Calculated properties

Ti3PtS8 (P-3m1), on the lattice of Hf3PtS8 by HSE06+D3(BJ) → theoretical band gap 1.02 eV
1T-zirconium(IV) telluride, [1-100] axis strained uniaxially by -1.6% by rSCAN → theoretical band gap 0.00 eV
PdNi6Co3Sn2 intermetallic (P-3m1, no. 164) by GGA-PBEsol → theoretical band gap 0.00 eV
In7Te (indium telluride) (Fm-3m, no. 225), +1.6% strain along [111], no Poisson relaxation by HSE → theoretical band gap 0.00 eV
W2HfS2Se4 (P3m1) by HSE06+D3(BJ) → theoretical band gap 0.00 eV
In4GaB2P7 (Imm2, no. 44) by HSEsol → theoretical band gap 0.89 eV
MgBe2Zn2S5 (magnesium beryllium zinc sulfide) (R3m, no. 160), ε_biax = -1% in the (10-10) plane by HSE → theoretical band gap 3.87 eV
CdIn2S4 (R3m) by HSE06+D3(BJ) → theoretical band gap 0.43 eV; vs experiment: CdIn2S4 (spinel, Fd-3m): band gap = 2.3 eV
FePd2Cu (I4/mmm), spins up-down-up-down by r2SCAN+SOC → theoretical band gap 0.00 eV
CaPb4Se5 (I4/m), on the lattice of CaPb4S5 by HSE → theoretical band gap 1.27 eV
Mo2Ir3Co3 intermetallic (Pm, no. 6), +1.5% strain along [100], no Poisson relaxation by r²SCAN → theoretical band gap 0.00 eV
La3In4Ge2 (lanthanum indium germanide) (C2/m, no. 12), ε_biax = +1.5% in the (001) plane by GGA-PBEsol → theoretical band gap 0.00 eV
ordered TlGaSe0.25S0.25Te1.5 (Pm, no. 6) by r²SCAN → theoretical band gap 0.00 eV
Ti3NiS6 (R-3) by WC → theoretical band gap 0.00 eV; vs experiment: Ni0.3333TiS2 (alloy): band gap = 0 eV (a metal, no gap)
ordered Sr0.5Ca0.5PdGa2Si (C2, no. 5) by r²SCAN → theoretical band gap 0.00 eV
strontium pyrotantalate (C2/m, no. 12), cell parameters taken from Sr2Bi2O7 by B1WC → theoretical band gap 5.62 eV; vs experiment: unstrained Sr2Ta2O7 (Cmcm): band gap = 4.6 eV